| formula | symmetry | case | measured | functional | remark | result |
|---|---|---|---|---|---|---|
| orthorhombic SiC | #61 | (010) facet | SiC (hexagonal, P63mc): mean surface energy 3 J/m² | r²SCAN | - | surface energy per unit area 2.68 J m⁻² |
| tetragonal BeOsSi | #107 | - | - | r²SCAN | - | volumetric mass density 11.14 g/cm³; E_coh 6.04 eV/atom |
| tetragonal CdMgGe2P4 | #82 | - | - | r²SCAN | - | formation energy per atom -0.29 eV/atom |
| cubic CdHgTe2 | #216 | - | - | r2SCAN+rVV10 | without spin-orbit coupling | computed VBM–CBM gap 0.18 eV |
| cubic W3La2O12 | #230 | - | W3La2O12 (alpha, modulated scheelite-type, C2/c): highest zone-centre phonon 950 cm⁻¹ (powder, 300 K, Raman scattering) | r2SCAN0 | without LO-TO splitting | highest optical phonon frequency at Γ 1027 1/cm |
| monoclinic In3AsS3 | #8 | (11-1) facet | - | r2SCAN+rVV10 | - | surface energy per unit area 0.63 J m⁻² |
| orthorhombic Sn3CsSb3 | #62 | temperature: 300 | - | Boltzmann equation in r2SCAN | - | orientation-averaged phonon thermal conductivity at room temperature from r²SCAN Boltzmann transport calculations 0.87 W/m-K; lowest directional κL at room temperature (r2SCAN, phonon BTE) 0.20 W/m-K; highest-to-lowest directional ratio of lattice thermal conductivity κl at room temperature obtained by solving the BTE with r2SCAN force constants 9.84; mean ratio of phonon line width to phonon frequency at room temperature (DFT-BTE, r2SCAN) 1.38 %; ratio of coherence conductivity κc to total lattice thermal conductivity κL at room temperature (BTE with the r2SCAN functional) 6.80 % |
| cubic TaLuRa2O6 | #225 | - | - | PBE0 | - | static relative permittivity 32.0 |